{"formula": "zinc-blende ZnS", "sg": "F-43m", "case": "(110) surface", "experiment": "ionisation energy 7.5 eV ((110) face, photoemission), electron affinity 3.8 eV ((110) face, photoemission ionisation energy minus band gap)", "xc": "DD-RSH-CAM, as a correction to r²SCAN", "ionisation energy (DD-RSH-CAM) [eV]": 7.20, "DD-RSH-CAM electron affinity [eV]": 3.12}
{"formula": "(110)-oriented Mg1 Te1 surface", "sg": "F-43m, #216", "xc": "DD-RSH-CAM, as a correction to r²SCAN+rVV10", "ionisation energy (DD-RSH-CAM) [eV]": 6.73, "DD-RSH-CAM electron affinity [eV]": 2.64}
{"formula": "(100)-oriented MgAl2O4 spinel surface", "xc": "DD-RSH-CAM, as a correction to r²SCAN+rVV10", "remark": "a learned potential puts a cut that couldn't be used 0.15 J/m² lower", "ionisation energy (DD-RSH-CAM) [eV]": 8.96, "DD-RSH-CAM electron affinity [eV]": -0.44}
{"formula": "(110)-oriented stannite-type CuZn2InS4 surface", "xc": "DD-RSH-CAM, as a correction to r²SCAN+rVV10", "ionisation energy (DD-RSH-CAM) [eV]": 6.60, "DD-RSH-CAM electron affinity [eV]": 3.86}